DFT results

* Zr3Ti3SiAs2 (P-62m): r²SCAN+SOC (remark: doubtful: it includes the strain energy of another functional's geometry) formation enthalpy -1.06 eV per atom
* Ca4H2F2BrCl3 (Fmm2): SevenNet-0+D3(BJ) (machine-learned potential) formation enthalpy -2.46 eV per atom
* Mg2SeTe (No. 160): DFT (LDA) (remark: doubtful: it includes the strain energy of another functional's geometry) formation enthalpy -1.01 eV per atom
* Ba6Zn3InGe4 (C2): DFT-PBEsol formation enthalpy -0.48 eV per atom
* In3Ga2AlAs6 (No. 5): DFT-HSE06 formation enthalpy -0.42 eV per atom
* BaSr (No. 141): r²SCAN-L (remark: doubtful: it includes the strain energy of another functional's geometry) formation enthalpy 0.00 eV per atom
* Ba2SnPbOs2O12 (C2): DFT-PBEsol formation enthalpy -1.63 eV per atom
* Sc4Cu3AgO8 (No. 44): SevenNet-0 (machine-learned potential) formation enthalpy -2.38 eV per atom
* YAG (YAG) (No. 230): DFT-HSE06 formation enthalpy -3.43 eV per atom [lab value: formation enthalpy = -7177 kJ/mol (298 K, calorimetry)]
* MnPt2Sn4 (No. 166): PET-OMat-S (machine-learned potential) formation enthalpy -0.36 eV per atom
* CaB2C2 (No. 140): RPA@r²SCAN formation enthalpy -0.41 eV per atom
* Ga2SeS4 (No. 87): PET-MAD-S 1.6 (machine-learned potential) formation enthalpy -0.53 eV per atom
* In3Te (No. 62): DFT-r2SCAN (remark: doubtful: it includes the strain energy of another functional's geometry) formation enthalpy -0.16 eV per atom
* InGaB2As3Sb (No. 1): MACE-MPA-0 (machine-learned potential) formation enthalpy 0.14 eV per atom
* Pt2CoRu5Al8 (No. 139): DFT-PBEsol formation enthalpy -0.77 eV per atom
* VMn2As (No. 225): DFT-PBEsol formation enthalpy -0.30 eV per atom
* MnSn4Se5 (No. 79): DFT-PBEsol formation enthalpy -0.39 eV per atom
* Sb8SeS5Te6 (Cm): r²SCAN+D3(BJ) (remark: doubtful: it includes the strain energy of another functional's geometry) formation enthalpy -0.17 eV per atom
* Zr8Pt2In3Ga3 (I4/mmm): vdW-DF2 (remark: doubtful: it includes the strain energy of another functional's geometry) formation enthalpy -0.35 eV per atom
* Nb4SeS7 (P3m1): MACE-MPA-0 (machine-learned potential) (remark: doubtful: it includes the strain energy of another functional's geometry) formation enthalpy -0.95 eV per atom
* Sc6S5 (No. 12): r²SCAN+D3(BJ) formation enthalpy -2.05 eV per atom
* ScPdSn (P-62m): TM (remark: doubtful: it includes the strain energy of another functional's geometry) formation enthalpy -0.91 eV per atom
* Sc5ZrP6 (No. 12): r²SCAN+SOC (remark: doubtful: it includes the strain energy of another functional's geometry) formation enthalpy -1.70 eV per atom
* NaCa3Ta4N8 (No. 166): PET-MAD-S 1.6 (machine-learned potential) formation enthalpy -1.39 eV per atom
* Nb5W2 (No. 139): PET-OMat-S (machine-learned potential) formation enthalpy -0.01 eV per atom
* Pd5Cu7 (No. 12): PET-OMAD-S (machine-learned potential) formation enthalpy -0.09 eV per atom
* Ta6Ru5Rh (No. 12): vdW-DF3-opt1 (remark: doubtful: it includes the strain energy of another functional's geometry) formation enthalpy -0.37 eV per atom
* K2LiBP2 (C2/m): DFT-PBEsol formation enthalpy -0.41 eV per atom
* Hf3Ta3ZrV2 (No. 146): PET-OMat-S (machine-learned potential) formation enthalpy 0.12 eV per atom
* TaPt4Zn3 (No. 123): vdW-DF-cx (remark: doubtful: it includes the strain energy of another functional's geometry) formation enthalpy -0.63 eV per atom
* MgZn2Se2Te (Imm2): PET-OMat-S (machine-learned potential) formation enthalpy -0.76 eV per atom
* Mg2Cd2HgTe5 (No. 44): DFT-HSE06 formation enthalpy -0.71 eV per atom